At the DFT-PBEsol level, Ta2Pt3 (space group Immm) shows a ΔHf of -0.71 eV/atom. At the PBEsol+DMFT level, Co2Ag3Cu3 (space group Amm2, No. 38) shows a calculated Eg of 0.00 eV. According to DFT-PBEsol, MgHg2Zn3Te6 (space group Pmm2, No. 25) has a volume per atom of 30.9 Å³ per atom. According to rev-vdW-DF2, MgCd2ZnO4 (space group Pmm2, No. 25) has a volume per atom of 13.9 Å³ per atom. When HgSe (zinc blende, F-43m) is measured, the electron mass is 0.03 m_e. At the TASK level, cinnabar-type HgSe shows an average electron effective mass of 0.45 m₀. At the hybrid DFT (HSE06) level, PtSTe (space group F-43m, No. 216) shows a calculated Eg of 1.15 eV. At the DFT (r2SCAN) level, MgAg2GeSe4 (space group C2, No. 5) shows a calculated Eg of 0.97 eV. At the v2-sregTM level, Sc2MnCuAl4 (space group Amm2) shows an electronic density of states near the Fermi level (within about 0.2 eV) of 0.600 states/eV per atom, a DOS spin polarization near EF of -32.79 % and a maximum local spin moment of 2.315 Bohr magnetons. At the MACE-MPA-0 (machine-learned potential) level, Li2CdSiS2Se2 (space group Fmm2, No. 42) shows a volume per atom of 22.8 Å³ per atom. According to DFT-PBEsol, CaCoSb2 (space group P4/nmm, No. 129) (external pressure of 6 GPa) has a volume per atom of 20.4 Å³ per atom. According to hybrid DFT (HSE06), AlGa4NAs4 (space group R3m, No. 160) has a ΔHf of -0.34 eV/atom. According to PET-OMat-S (machine-learned potential), UNi5 (space group F-43m, No. 216) (biaxially strained by +4.5% in the (111) plane, cell otherwise fixed) has a strain energy per atom of 62.97 meV/atom and an average of the two in-plane principal stresses (tension taken as positive) of 15.45 GPa. At the DFT (r2SCAN) level, LaNiSn (space group P6_3/mmc, No. 194) (remark: doubtful: it relaxed to a cell whose proportions differ from the given one's by over 8%) shows a ΔHf of -0.62 eV/atom. According to hybrid DFT (HSE06), Mg3La2LuN3O3 (space group C2/m, No. 12) has an average electron effective mass of 0.33 m₀. Experiment gives unstrained AgGaS2 (I-42d) a band gap of 2.7 eV (77 K, photoluminescence excitation). At the RS-DDH level, chalcopyrite AgGaS2 (space group I-42d, No. 122) (+1.6% (110) biaxial strain) shows a calculated Eg of 2.11 eV. According to DFT (r2SCAN), BaSrCuAsO (space group Pm, No. 6) (Pm-type order, 64% pairs of dissimilar atoms) (remark: doubtful: a label or description may not fit the structure that was computed) has an E − E(Pm order, 57% unlike pairs) of 6.427 meV/atom.